Simulation summary

crystal, symmetry, case, measured, theory, remark, result
ordered Mg0.5Zn0.5WO4, No. 3, -, -, HSE06@PBE, -, calculated VBM–CBM gap 4.96 eV
HfO8Si3, No. 71, -, -, DFT (PBEsol), -, mean Hf–neighbor distance (6 nearest neighbors) 2.012 angstrom
As2In3P(110) slab, No. 20, 5.7 Å slab, "bulk As2In3P (alloy, F-43m): band gap 0.7 eV (0 K, transmission edge and photoluminescence)", HSEsol, -, calculated VBM–CBM gap 1.68 eV
CSi5, No. 119, "P atom occupying a Si lattice site (PSi) (site 2 of 3), 1 out of 45", -, r2SCAN meta-GGA, -, substitution energy E_sub -0.27 eV
AlAs3Ga2, No. 8, -, -, DFT (PBEsol), -, formation energy from the elements -0.35 eV/atom
LaY(10-10) slab, No. 166, 5.3 Å slab, -, DFT (PBE), -, E_vac − EF 3.11 eV
CuPtSn2, -, "(10-10) slab, thickness of about 11 Å, with substitution of the outermost Sn by Si", -, DFT (PBE), -, average DOS within approximately ±0.2 eV of the Fermi level 0.447 states/eV per atom
HfN3NbTi(010) slab, No. 44, 6.5 Å slab, -, DFT (PBEsol), doubtful, average DOS within approximately ±0.2 eV of the Fermi level 0.369 states/eV per atom